Simulation summary

According to PET-OMat-S (machine-learned potential), Ni2VZn in P4/mmm has a minimum optical phonon frequency ω_min at the Γ point (imaginary modes negative) of 145.4 cm^-1. According to EAM (force field), Au8Mo in I4/mmm has a bulk elastic modulus of 160 GPa. At the PET-OMAD-S+D3(BJ) (machine-learned potential) level, Li2S3Si in Cmc21 (under 8 GPa pressure) shows a volume of 16.0 Å³ per atom. According to HSE06 hybrid DFT, AlBa3FO4 in I4/mcm has a theoretical VBM–CBM gap of 5.48 eV. At the r2SCAN meta-GGA level, rhombohedral FeLaO3 shows a volume of 12.2 Å³ per atom. Measurements on FeLaO3 (Pnma) find a volume of 12.11 Å³/atom (diffraction). At the HSE12 level, F4O2Rb2Te in I4/m (-2.4% strain applied along the [001] axis) shows a theoretical VBM–CBM gap of 5.84 eV. At the DFT (PBEsol) level, CdGeIn4O8 in R3m (remark: doubtful) shows a total (electronic + ionic) dielectric constant of 21.5. At the HSE06+D3 level, C2CuN3 in Cmcm ((010) biaxial strain, ε = +1%) shows a longest Cu–X distance (X = first-shell neighbor) of 1.809 Å and a lattice strain perpendicular to the (010) planes of -0.916 %. According to r2SCAN meta-GGA, Ca2S4Th in Cmmm (-3% strain applied along the [001] axis) has a volume of 27.1 Å³ per atom. According to r2SCAN meta-GGA, Co2ILa2 in P-6m2 (remark: doubtful) has a room-temperature resistivity of 172.3 μΩ·cm. At the DFT (PBEsol) level, Cd2InBiO6 in R3 shows a ΔH_f of -1.17 eV/atom. At the DFT (PBEsol) level, GeSi4C5 in I-4m2 (remark: doubtful) shows a CBM effective mass of 0.29 m_e.